Computed values

Within HSE06, MgZn2S3 [P3m1] (-0.5% biaxial strain in the (0001) plane) is found to have a calculated VBM–CBM gap of 3.45 eV.
Within HLE17, MnCo4Al2In [Pmmm] is found to have a net spin moment of 0.75 μB per atom.
Within r2SCAN, rhombohedral BaTiO3 (biaxially strained by +3% in the (10-10) plane) (remark: without LO-TO splitting) is found to have a maximum zone-center phonon frequency (no LO-TO splitting) of 574 cm^-1. Measurements on unstrained BaTiO3 (R3m) find a highest zone-centre phonon of 522 cm⁻¹ (single crystal, Raman scattering).
Within TASK, Ba2LiAgP2 [C2/m] is found to have a hole effective mass m_h* harmonically averaged over directions of 0.280 m_0.
Within r2SCAN, In2Te [Cmcm] is found to have an a of 4.397 Å, a lattice parameter b of 13.14 Å, a c of 6.375 Å, a calculated density of 6.440 g/cm³, a mean distance to the closest neighbouring atom of 3.076 Å and a shortest Te–neighbor distance in the first coordination shell of 3.060 Å. When In2Te (phase not stated) is measured, the density is 6.47 g/cm³.
isoferroplatinum (FePt3) (-1.5% uniaxial deformation along [110]) was studied in r2SCAN (remark: not the ground state), where its calculated density equals 18.19 g/cm³, its mean distance to the closest neighbouring atom equals 2.709 Å, its shortest Fe–neighbor distance in the first coordination shell equals 2.709 Å, its distance from iron to the furthest atom in its first coordination sphere equals 2.753 Å and its average lateral strain equals 0.492 %. In experiments on unstrained FePt3 (isoferroplatinum, Pm-3m), the density is 18.42 g/cm³ (calculated from X-ray cell).
Within HSE06, Al8NP7 [P-4m2] (at 6 GPa) is found to have a calculated E_g^dir of 1.617 eV.
PtAu4 [I4/m] (biaxially strained by +0.75% in the (100) plane) was studied in EAM (force field) (remark: without LO-TO splitting), where its maximum zone-center phonon frequency (no LO-TO splitting) equals 128 cm^-1.
Within PBEsol, Mo4AuC2As [P-6m2] is found to have a compression modulus of 233 GPa.
Within HSE06, Al2Ga2N2AsSb [Pmm2] is found to have a calculated VBM–CBM gap of 0.00 eV.
Li3PSSe3 [Cm] was studied in PBEsol, where its volume per atom equals 21.5 Å³/atom.
Within r2SCAN+D3(BJ), ZrPtSSe3 [Pm] is found to have a volume per atom of 22.4 Å³/atom.
BaBeSbH [P3m1] was studied in LAK, where its enthalpy of formation equals -0.66 eV atom⁻¹.
Within PBEsol, CsIn4Br5 [I4/m] is found to have a calculated E_g^dir of 1.695 eV.
Within B1WC, In4As3P [Cm] is found to have a calculated E_g^dir of 0.593 eV.
Within r2SCAN, Pb2Ge3C [Imm2] is found to have a volume per atom of 24.1 Å³/atom.